First-principles data

Formula; Symmetry; Case; Functional; Remark; Top optical phonon [cm-1]; observed
ScNbN2Cl2; P-6m2; -; rev-vdW-DF2; without LO-TO splitting; 686; -
LiCuHBr; P3m1, trigonal; -; PET-MAD-S 1.6 (machine-learned potential); without LO-TO splitting; 1006; -
Ni6BC2; P-62m, hexagonal; -; MACE-MPA-0 (machine-learned potential); without LO-TO splitting; 458; -
Hf3PtS8; P2/m, monoclinic; -; PBE+D3(BJ); without LO-TO splitting; 344; -
δ-WN; -; uniaxial strain ∥ [1-100]: +1.6%, transverse dimensions constant; SevenNet-0 (machine-learned potential); without LO-TO splitting; 298; -
rock-salt HfC; Fm-3m, cubic; (001) biaxial strain, ε = +1%; PBE; without LO-TO splitting; 438; -
SnGeO4; Cmmm, orthorhombic; [010]–[001] shear strain: +0.75%; PBE; without LO-TO splitting; 744; -
MoAg; R-3m, rhombohedral; -; EAM (force field); without LO-TO splitting; 191; -
GaB2P3; P3m1, trigonal; -; PET-MAD-S 1.6 (machine-learned potential); without LO-TO splitting; 758; -
PdFeCoNi; Pmm2; -; MACE-MPA-0 (machine-learned potential); without LO-TO splitting; 212; -
Cd2Ga2O5; P-3m1, trigonal; pressure: 6 GPa; LDA; without LO-TO splitting; 560; -
PdPt3Ge4; Pm, monoclinic; -; PET-OMat-S (machine-learned potential); without LO-TO splitting; 237; -
c-BP; -; -; r2SCAN; without LO-TO splitting; 818; highest zone-centre phonon 794 cm⁻¹ (zinc blende, 300 K, Raman scattering)
PbBr2; Cmce, orthorhombic; (001) biaxial strain, ε = +3%; LDA; without LO-TO splitting; 144; -
PtS; P42/mmc; +2% biaxial strain in the (001) plane; SevenNet-0 (machine-learned potential); without LO-TO splitting; 407; -
Bi2SeTe2; -; 2D slab; LDA; without LO-TO splitting; 168; -
Ag2In3; P-3m1, trigonal; -; PBE+D3(BJ); without LO-TO splitting; 136; -
TaMo; Cmmm, orthorhombic; -; MACE-MPA-0 (machine-learned potential); without LO-TO splitting; 208; -
MgAg2; Fd-3m, cubic; -; rVV10; without LO-TO splitting; 249; -
ScInN2; R-3m, rhombohedral; (0001) biaxial strain, ε = -1%; PBE; without LO-TO splitting; 575; -
In2NP; P3m1, trigonal; [1-100]–[0001] shear strain: +1.5%; PBE; without LO-TO splitting; 467; -
wurtzite AlAs; -; -; PET-OMat-S (machine-learned potential); without LO-TO splitting; 351; AlAs (zinc blende, F-43m): highest zone-centre phonon 363 cm⁻¹ (Raman)
L10 FePd; P4/mmm; at 10 GPa; PET-OMat-S (machine-learned potential); without LO-TO splitting; 268; -
Sr2MnBiO6; Fm-3m; -; PET-OMat-S (machine-learned potential); without LO-TO splitting; 536; -